Simulation summary

formula & symmetry & case & functional & remark & result & lab value \\
\hline
monoclinic LaAlSe2 & Cm & pressure: 1.5 GPa & r2SCAN meta-GGA & - & median optical excitation energy 3.244 eV & - \\
C10H22 & P-1 & at 2 GPa & rVV10 & doubtful & directionally averaged hole effective mass (harmonic mean) 1.945 m_e & - \\
tetragonal Cs4RbLiO2Se & P4/mmm & - & HSE06 hybrid DFT & - & mean atomic volume 35 A^3/atom & - \\
CO2 & Pbcn & at 0.5 GPa & DFT-LDA & - & directionally averaged hole effective mass (harmonic mean) 2.314 m_e & - \\
CaRuPb2O6 & R-3 & +1.5% uniaxial strain along [1-100] & DFT (PBEsol) & - & net spin moment 0.1 μ_B/atom & - \\
tetragonal Ca2PH & P4/nmm & - & r2SCAN meta-GGA & - & calculated direct gap Eg,dir 1.922 eV & - \\
C10H14O4Ni & P-1 & - & r2SCAN+rVV10 & - & mean atomic volume 9 A^3/atom & - \\
orthorhombic OsCl4 & Cmmm & - & HSE06+D3 & - & calculated bandgap 2.1 eV & - \\
hexagonal-diamond Ge & - & - & r2SCAN meta-GGA & - & mean atomic volume 23 A^3/atom & Ge (Fd-3m): volume 22.63 Å³/atom (diffraction) \\
CoFe7 & Fm-3m & on the lattice of CoCu7 & HSE06 hybrid DFT & - & net spin moment 2.9 μ_B/atom & - \\
rhombohedral RbScSSe & R3m & same cell size and shape as KScSSe & DFT (PBEsol) & - & c33 111.3 GPa; c44 42.23 GPa; Poisson's ratio (Hill) 0.267; polycrystalline longitudinal sound velocity 5.020 km s⁻¹; polycrystalline transverse sound velocity 2.830 km s⁻¹; θD from the mean sound velocity 325.9 K & - \\
Al2NbVO8 & Pmma & +2.4% biaxial strain in the (001) plane, other dimensions held & DFT (PBEsol) & doubtful & electron effective mass m* 4.11 m_e & - \\